DFT results

Measurements on unstrained LuVO4 (I41/amd) find a volume of 12.80 Å³/atom (298 K, diffraction). Within r2SCAN meta-GGA, zircon lutetium orthovanadate (under uniaxial strain of -1% in the [110] direction) is found to have a volume of 12.7 Å³/atom.